Calculated properties

Task: estimate the DFT (PBEsol) result for Sb substituting for Pb (site 3 of 8) in Pb8S5Se3 (P1) (1 in 16).
Answer: cell parameter a 4.229 Å, lattice constant b 9.442 Å, unit cell dimension c 11.12 Å, mean distance between the dopant and its 6 nearest neighbours 2.828 Å and atomic volume change ΔΩ/Ω0 -0.697 %

Task: estimate the DFT (r2SCAN) result for a Sc-on-Zr substitution (site 1 of 2) in rhombohedral Hf₃Zr₄TaN₈ (hafnium zirconium tantalum nitride) (R-3m, No. 166) (1/8 substitution).
Answer: cell parameter a 6.406 Å, unit cell dimension c 15.72 Å, mean distance between the dopant and its 6 nearest neighbours 2.280 Å and atomic volume change ΔΩ/Ω0 -0.395 %

Q: What does r2SCAN+D3(BJ) give for Br substituting for S (3-fold site) in stibnite Sb2S3 (Pnma) (1 in 24)?
A: The cell parameter a is 11.44 Å, the lattice constant b is 3.900 Å, the unit cell dimension c is 11.19 Å, the mean distance between the dopant and its 3 nearest neighbours is 2.991 Å and the atomic volume change ΔΩ/Ω0 is 1.488 %.

Q: What does DFT (r2SCAN) give for Te substituting for Br (6-fold site) in Hg2NBr (P63/mmc) (1 in 8) (remark: doubtful: the k-mesh, or the interpolation on it, may be too coarse)?
A: The cell parameter a is 6.677 Å, the unit cell dimension c is 11.32 Å, the mean distance between the dopant and its 6 nearest neighbours is 3.338 Å and the atomic volume change ΔΩ/Ω0 is 0.288 %.

Q: What does DFT (r2SCAN) give for orthorhombic FeRh₄Co intermetallic (Pmmm, No. 47)?
A: The cell parameter a is 3.830 Å, the lattice constant b is 3.832 Å and the unit cell dimension c is 10.78 Å.

Q: What does DFT (PBEsol) give for a Ga-on-Ge substitution in tetragonal SrRuFeGe₂ (strontium ruthenium iron germanide) (I-4m2, No. 119) (Ga doping level: 25%)?
A: The cell parameter a is 4.063 Å, the unit cell dimension c is 10.97 Å, the mean distance between the dopant and its 4 nearest neighbours is 2.454 Å and the atomic volume change ΔΩ/Ω0 is 0.533 %.

Task: estimate the DFT (r2SCAN) result for a Pt-on-Ag substitution in monoclinic AgGa₂Al₅ intermetallic (C2/m, No. 12) (1/4 substitution).
Answer: cell parameter a 7.940 Å, lattice constant b 8.113 Å, unit cell dimension c 5.620 Å, mean distance between the dopant and its 12 nearest neighbours 2.791 Å and atomic volume change ΔΩ/Ω0 -1.452 %

Q: What does DFT (PBEsol) give for orthorhombic Au₃AgBi₂In₂ intermetallic (Pmmm, No. 47)?
A: The cell parameter a is 4.625 Å, the lattice constant b is 4.678 Å, the unit cell dimension c is 8.002 Å, the mass density is 12.92 g cm⁻³, the average nearest-neighbor distance ⟨dNN⟩ is 3.048 Å and the avg. distance from Ag to its 12 NNs is 3.150 Å.

Task: estimate the DFT (r2SCAN) result for a Cd-on-Si substitution in β-Si₃N₄ (1/18 substitution).
Answer: cell parameter a 7.657 Å, unit cell dimension c 2.945 Å, mean distance between the dopant and its 4 nearest neighbours 2.076 Å and atomic volume change ΔΩ/Ω0 3.628 %

Task: estimate the hybrid DFT (HSE06) result for a Cl-on-Br substitution (site 2 of 2) in rhombohedral ScTl₂InBr₆ (scandium thallium indium bromide) (R3, No. 146) (1/18 substitution).
Answer: cell parameter a 7.996 Å, unit cell dimension c 20.24 Å, mean dopant–nearest-neighbour distance 2.479 Å and atomic volume change ΔΩ/Ω0 -0.778 %

Task: estimate the DFT (PBEsol) result for Fe substituting for Pd in PdIn (Pm-3m) (6.25% Fe).
Answer: cell parameter a 3.242 Å, mean distance between the dopant and its 8 nearest neighbours 2.774 Å and atomic volume change ΔΩ/Ω0 -0.540 %

Q: What does DFT (r2SCAN) give for a B-on-O substitution (site 1 of 2) in tetragonal Pb₃O₄ (lead oxide) (P4₂/mbc, No. 135) (1/16 substitution)?
A: The cell parameter a is 8.926 Å, the unit cell dimension c is 6.697 Å, the mean distance between the dopant and its 3 nearest neighbours is 2.423 Å and the atomic volume change ΔΩ/Ω0 is 1.508 %.

Task: estimate the DFT (PBEsol) result for monoclinic CoPtCu₅ intermetallic (Cm, No. 8).
Answer: cell parameter a 4.471 Å, lattice constant b 2.586 Å, unit cell dimension c 14.56 Å, mass density 11.34 g cm⁻³, average nearest-neighbor distance ⟨dNN⟩ 2.511 Å and avg. distance from Co to its 12 NNs 2.540 Å

Q: What does DFT (r2SCAN) give for orthorhombic KLi₂As (potassium lithium arsenide) (Pmmn, No. 59)?
A: The cell parameter a is 4.445 Å, the lattice constant b is 6.670 Å and the unit cell dimension c is 6.278 Å.
In experiments on it, a = 4.458, b = 6.715, c = 6.27 Å (on the paper's own axes).

Task: estimate the DFT (PBEsol) result for a Ni-on-Co substitution (next to 12 Co) in trigonal Ru₂RhCo₅ intermetallic (P3m1, No. 156) (Ni doping level: 20%) (remark: doubtful).
Answer: cell parameter a 2.591 Å, unit cell dimension c 16.11 Å, mean distance between the dopant and its 12 nearest neighbours 2.517 Å and atomic volume change ΔΩ/Ω0 0.203 %

Task: estimate the DFT (r2SCAN) result for a Se-on-Br substitution (site 3 of 4) in rhombohedral Sc₇CBr₁₂ (R3, No. 146) (1/24 substitution).
Answer: cell parameter a 13.73 Å, unit cell dimension c 9.275 Å, mean distance between the dopant and its 3 nearest neighbours 2.656 Å and atomic volume change ΔΩ/Ω0 -0.390 %